[WC] GeHfO3 [Amm2, #38], at 9 GPa: computed lowest direct bandgap = 2.921 eV
[optB88-vdW] Ta2O5 [Pmm2, #25], +2.25% shear strain between [001] and [100]: computed lowest direct bandgap = 2.617 eV; vs observed: unstrained Ta2O5 (Amm2): band gap = 4.0 eV (powder, diffuse reflectance)
[GFN1-xTB (tight binding)] Mo4S5Se3 [P3m1, #156] (remark: doubtful: it relaxed to a cell whose proportions differ from the given one's by over 8%): computed lowest direct bandgap = 0.696 eV
[PBE+D3(BJ)] 2H-SnS2 [P-3m1], +0.5% biaxial strain in the (0001) plane (remark: doubtful): computed lowest direct bandgap = 1.480 eV; vs observed: unstrained SnS2 (P-3m1): smallest direct gap = 2.88 eV (optical measurement)
[PBE0@PBE] 14H-SiC [P3m1, #156], +1.6% biaxial strain in the (0001) plane: computed lowest direct bandgap = 4.574 eV; vs observed: unstrained SiC (3C, F-43m): smallest direct gap = 6.0 eV (298 K)
[DFT-HSE06] BaSrTi2O6 [P4/mmm, #123]: computed lowest direct bandgap = 3.367 eV; vs observed: BaSrTi2O6 (alloy, Pm-3m): smallest direct gap = 3.96 eV (film, optical transmittance)
[GW (G0W0 from PBE)] Zr2PtNiSn2 [R3m, #160], +1.5% uniaxial strain along [1-100]: computed lowest direct bandgap = 1.260 eV
[PBE0@PBE] Al5BN6 [P3m1]: computed lowest direct bandgap = 6.237 eV
[DFT-PBEsol] In3GaP2As2 [Cm, #8], +0.5% uniaxial strain along [010]: computed lowest direct bandgap = 0.194 eV
[PBE+D3(BJ)] HfS3 [P2_1/m, #11], +4.5% biaxial strain in the (001) plane, other dimensions held: computed lowest direct bandgap = 1.261 eV; vs observed: HfS3 (monoclinic ZrSe3-type, P21/m): smallest direct gap = 2.3 eV (nanostructure, UV-vis-NIR absorption)
[DFT (LDA)] zircon (ZrSiO4), +0.75% biaxial strain in the (001) plane: computed lowest direct bandgap = 4.692 eV
[DFT-HSE06] alpha-LiIO3: computed lowest direct bandgap = 4.936 eV
[HSEsol] Mg2AsCl [R3m, #160], +0.75% uniaxial strain along [0001]: computed lowest direct bandgap = 0.539 eV
[HSE06@PBE] NaNbO3 [Amm2], -3% uniaxial strain along [010], other dimensions held: computed lowest direct bandgap = 4.695 eV; vs observed: unstrained NaNbO3 (Pbcm): smallest direct gap = 4.45 eV (295 K, spectroscopic ellipsometry)
[HSE06@PBE] InGa7Se4S4 [Cm, #8]: computed lowest direct bandgap = 1.836 eV
[DFT-HSE06] MgTiO3 [P4mm, #99]: computed lowest direct bandgap = 4.970 eV; vs observed: MgTiO3 (R-3): band gap = 3.7 eV (298 K)
[PBE0@PBE] ZnWO4 [P2/c]: computed lowest direct bandgap = 5.365 eV
[GW (G0W0 from PBE)] cubic BaTiO3 [Pm-3m], +3% biaxial strain in the (110) plane, other dimensions held: computed lowest direct bandgap = 2.834 eV; vs observed: unstrained BaTiO3 (Pm-3m): band gap = 3.41 eV (thermal gap from high-temperature equilibrium conductivity (above 600 C), conductivity minimum vs PO2)
[PBE0@PBE] Y2TaNbO8 [P2, #3]: computed lowest direct bandgap = 6.598 eV
[GW (G0W0 from PBE)] HfSnO4 [P4/mmm, #123]: computed lowest direct bandgap = 1.968 eV
[HSE06+D3(BJ)] 1T-SnSe2 [P-3m1, #164], -1% biaxial strain in the (0001) plane: computed lowest direct bandgap = 1.843 eV; vs observed: unstrained SnSe2 (CdI2 type, P-3m1): smallest direct gap = 1.62 eV (single crystal, 300 K, forbidden direct transitions, optical absorption edge)
[HSE06@PBE] beta-ZrMo2O8, +1.5% biaxial strain in the (010) plane: computed lowest direct bandgap = 4.665 eV
[DFT-HSE06] InSnBr3 [Pnma, #62]: computed lowest direct bandgap = 2.688 eV
[DFT-PBE] ZnCdTe2 [P3m1]: computed lowest direct bandgap = 0.627 eV
[HSE06@PBE] β-quartz GeO2: computed lowest direct bandgap = 5.197 eV; vs observed: GeO2 (rutile, P42/mnm): band gap = 4.68 eV (10 K, optical absorption)
[WC] ZrC [F-43m, #216], on the lattice of SnC: computed lowest direct bandgap = 0.472 eV
[DFT-PBEsol] ScAlB2N4 [R3m, #160], on the lattice of GaAlB2N4: computed lowest direct bandgap = 2.741 eV
[HSE06@PBE] cubic LaAlO3, +3% uniaxial strain along [111]: computed lowest direct bandgap = 5.209 eV; vs observed: unstrained LaAlO3 (R-3c): band gap = 5.6 eV (single crystal, optical measurement)
[DFT-PBEsol] In2Ga3AlN6 [Cm, #8], -1.5% biaxial strain in the (100) plane: computed lowest direct bandgap = 0.590 eV
[DFT-HSE06] Be3MgO4 [I-42m, #121]: computed lowest direct bandgap = 7.715 eV
[optB88-vdW] ScPbAsI2 [P-6m2, #187]: computed lowest direct bandgap = 0.896 eV
[HSE06@PBE] cubic MgPb2TeO6: computed lowest direct bandgap = 3.941 eV